| Compound | Space group | System | experiment | Method | Computed E_g (direct) [eV] |
|---|---|---|---|---|---|
| Rb4PtPd | R-3m, no. 166 | - | - | PBEsol0 | 1.982 |
| 3C-SiC | F-43m | +3% biaxial strain in the (001) plane | unstrained SiC (cubic, F-43m): smallest direct gap = 6.0 eV (300 K) | HSE06@PBE | 5.645 |
| Mg2Zn4SSe5 | P3m1, no. 156 | ε_biax = +0.8% in the (0001) plane | - | HSE06@PBE | 2.443 |
| Zn8S5Se3 | P3m1 | - | - | HSE06@PBE | 2.585 |
| InAgSn2O6 | I-42m, no. 121 | - | - | r2SCAN meta-GGA | 0.715 |
| cubic lanthanum(III) oxide | Ia-3, no. 206 | +2.4% (111) biaxial strain, out-of-plane dimension fixed | La2O3 (C-form, Ia-3): optical gap = 5.6 eV (film, onset of strong absorption, UV absorption edge) | HSE06@PBE | 5.231 |
| Zr3Ge3N8 | R3, no. 146 | - | - | PBE0@PBE | 4.239 |
| RbNa5S6 | Amm2 | - | - | SCAN | 2.138 |
| gallium(II) telluride | - | atomically thin sheet, uniaxially strained in-plane by +3%, normal to a shortest lattice vector | - | DFT (PBEsol) | 1.712 |
| Hf2Sn2TeS3Se4 | - | atomically thin sheet, biaxial strain ε_∥ = +2% | - | HSE06@PBE | 0.956 |
| Na5LiS6 | Amm2, no. 38 | at a pressure of 0.5 GPa | - | DFT (PBE) | 1.595 |
| B3 aluminium arsenide | - | uniaxial strain ε = +2.4% along [001] | unstrained AlAs (F-43m): smallest direct gap = 3.0 eV (298 K) | DFT-LDA | 1.802 |
| Mo2SSe2Te | P3m1, no. 156 | ε_biax = +1% in the (0001) plane | - | WC | 0.627 |
| MgSnO3 | R32 | - | - | HSE06+D3(BJ) | 4.074 |
| SnZrGe2O8 | Pmm2, no. 25 | - | - | HSE06@PBE | 2.276 |
| Pb2SSe | R-3m, no. 166 | uniaxial strain ε = -1% along [1-100] | unstrained PbS0.5Se0.5 (alloy, Fm-3m): band gap = 0.33 eV (300 K) | HSE06 hybrid DFT | 0.940 |
| Al2GaP2As | P3m1, no. 156 | - | - | DFT (PBE) | 1.528 |
| alpha-GeTe | R3m | - | - | DFT (PBEsol) | 0.740 |
| InGaS2 | - | atomically thin sheet | - | HSE06@PBE | 3.074 |
| rock-salt magnesium sulphide | - | - | - | B3LYP | 5.188 |
| La3TaO7 | Cmmm | +1% biaxial strain in the (001) plane | unstrained La3TaO7 (orthorhombic weberite, Cmcm): band gap = 4.6 eV | DFT (PBE) | 3.716 |
| Ga8Se7S | P3m1 | +1% biaxial strain in the (0001) plane | - | GLLB-SC | 1.268 |
| K4AgAuSbAs | Cm | +1.5% biaxial strain in the (001) plane, other dimensions held | - | B3PW91 | 2.176 |
| InAl5As2Sb4 | P3m1, no. 156 | at the lattice parameters of InGa5As2Sb4 | - | DFT (PBEsol) | 0.367 |